DFT results

| Crystal | Symmetry | Case | Method | Volume [Å³/atom] | observed |
|---|---|---|---|---|---|
| zinc blende ZnS | - | (111) in-plane biaxial strain of -2% | GGA-PBEsol | 18.7 | unstrained ZnS (F-43m): volume = 19.09 Å³/atom (diffraction) |
| trigonal Sn2GeSi5 | P3m1 | - | r²SCAN | 23.9 | - |